First-principles data

| Formula | Symmetry | System | experiment | Functional | Remark | Calculated bandgap [eV] |
|---|---|---|---|---|---|---|
| Hf2SnS4Se2 | P-3m1 | +3.6% shear strain between [0001] and [1-100] | - | DFT-LDA | - | 0.39 |
| Cl5FFr2GaNa | I4mm, #107 | under +1.8% shear between [110] and [001] | - | HSE06 hybrid DFT | - | 4.46 |
| intermetallic Pt2CuIn | P4/mmm, #123 | - | - | WC | - | 0.00 |
| intermetallic Y5RuAl4 | P4/mmm, #123 | - | - | HSE06 hybrid DFT | - | 0.00 |
| LN-type O3TiZn | - | +3% isotropic strain within the (0001) plane | unstrained O3TiZn (R-3): band gap 3.1 eV | DFT-LDA | - | 2.81 |
| MnPd2In | Fm-3m | +0.75% biaxial strain in the (001) plane | - | HSE06 hybrid DFT | - | 0.00 |
| vanadium selenide VSe2 | R3m, #160 | pressurized to 2 GPa | - | r2SCAN meta-GGA | doubtful: the gap is so narrow that the bands may be crossed or inverted | 0.06 |
| Al4SbAs3 | P21 | - | - | HISS | - | 1.00 |
| rubidium sodium lithium phosphide RbNaLiP | R3m, #160 | with the lattice vectors of RbNaLiAs | - | HSE12s | - | 0.61 |
| Cd3In3P3SSe2 | Cm, #8 | - | - | HISS | - | 1.88 |
| C3Si2Ti | P3m1, #156 | -3% strain along the [0001] axis, no transverse cell relaxation | - | GW (G0W0@r2SCAN) | - | 1.84 |
| Ba3MgO4 | Pm-3m | - | - | LC-ωPBE | - | 6.84 |
| yttrium palladium arsenide YPdAs | F-43m, #216 | - | - | M06 | - | 1.45 |
| L12 CuPt3 | Pm-3m, #221 | - | - | vdW-DF-cx | - | 0.00 |
| silver aluminum sulfide AgAlS2 | P3m1, #156 | -0.5% isotropic strain within the (10-10) plane | unstrained AgAlS2 (chalcopyrite, I-42d): band gap 3.13 eV | B1WC | - | 2.85 |
| niobium tin sulfide NbSn3S8 | P-3m1, #164 | - | - | BEEF-vdW | - | 0.00 |
| ramsdellite-type O2Ti | - | - | O2Ti (phase not stated): band gap 3.03 eV (0 K) | HSE06 hybrid DFT | - | 4.14 |
| bismuth oxide Bi4O7 | P-1, #2 | - | band gap 1.89 eV (optical gap quoted from earlier work) | evGW0@r2SCAN | - | 2.45 |
| F2HLi3 | Immm, #71 | - | - | RS-DDH | - | 9.46 |
| CdHg2ZnSTe3 | Amm2 | - | - | TASK | - | 0.27 |
| magnesium zinc telluride Mg4ZnTe5 | R3m, #160 | - | - | HSE06 hybrid DFT | - | 2.51 |
| Br2Cs2K2O | I4/mmm, #139 | - | - | HSE06 hybrid DFT | - | 2.47 |
| cesium lanthanum sulfide CsLaS2 | R-3m, #166 | - | - | r2SCAN50 | - | 5.72 |
| GeSi5 | P3m1 | - | - | r2SCAN meta-GGA | - | 0.74 |